Simulation summary

Ag2Se in Pn-3m
functional: PBEsol
stiffness matrix element C11: 44.38 GPa
stiffness matrix element C12: 44.49 GPa
stiffness matrix element C44: -1.73 GPa

MnFe in Pm-3m
functional: PBEsol
net spin moment: 1.5 μB per atom

LuInGa2O6 in P-3m1
functional: HSEsol
calculated energy gap: 3.5 eV

AgInSn in P3m1
functional: SevenNet-l3i5 (machine-learned potential)
remark: without LO-TO splitting
highest phonon wavenumber at q = 0 (without LO–TO splitting): 117 cm-1

TiCoPd3Si10 in R3m
functional: vdW-DF
remark: doubtful: it includes the strain energy of another functional's geometry
formation energy from the elements: -0.1 eV atom⁻¹

ordered W0.5Mo0.5S0.75Te1.25 in Pm, (001)-plane biaxial strain: -3.6%
functional: LDA
remark: doubtful: the gap is so narrow that the bands may be crossed or inverted
calculated min. direct gap: 0.520 eV

zinc-blende Si0.5Ge0.5
functional: PBEsol
calculated min. direct gap: 1.623 eV

CeS in Fm-3m
functional: PBE
K_0: 86 GPa
observed: bulk modulus 82 GPa (static compression)

Li2Co9In3C4 in P6/mmm
functional: PBE
max. atomic spin moment m_s: 0.170 Bohr magnetons

VN in P63mc
functional: r2SCAN
stiffness matrix element C13: 208.4 GPa
stiffness matrix element C33: 528.1 GPa
stiffness matrix element C44: 48.44 GPa
Poisson's ratio (Hill): 0.375
speed of sound (longitudinal, polycrystalline): 8.114 km s⁻¹
speed of sound (shear waves, polycrystal): 3.629 km s⁻¹
observed: VN (Fm-3m): Poisson's ratio 0.256 (film, VRH average of measured elastic constants)

Si in Ia-3
functional: SCC-DFTB (tight binding)
G_VRH: 55.54 GPa
isotropic Young's modulus in the Voigt–Reuss–Hill (VRH) scheme: 140.7 GPa
E − E(diamond structure): 202.7 meV/atom
Poisson's ratio (Hill): 0.267
calculated Vickers hardness (empirical relation): 8.386 GPa
speed of sound (longitudinal, polycrystalline): 8.327 km s⁻¹
observed: Si (Fd-3m): shear modulus 65 GPa, Young's modulus 165 GPa, Poisson's ratio 0.23 (substrate, approximate); Si (diamond structure, Fd-3m): longitudinal speed of sound 8433 m/s, or 8.433 km/s; Si (diamond, Fd-3m): Knoop hardness 1150 kgf/mm² (300 K)

ordered K0.5Na0.5NbO3 in R3m, applied [0001]–[1-100] shear of +2.4%
functional: PBEsol
calculated min. direct gap: 2.193 eV

ordered Mg0.5Cd0.5Al0.5Ga1.5O4 in R3m
functional: PBEsol
average electron effective mass: 0.26 mₑ

Na2BaMgP2O8 in P-3
functional: PBE
static k value: 11

ordered SnGeTe2.25S0.75 in P1, -3% uniaxial deformation along [100]
functional: rVV10
remark: doubtful: the gap is so narrow that the bands may be inverted
average electron effective mass: 0.21 mₑ

α-Sn in Fd-3m
functional: r2SCAN
mean atomic volume: 35 A^3/atom
observed: volume 34.19 Å³/atom (diffraction)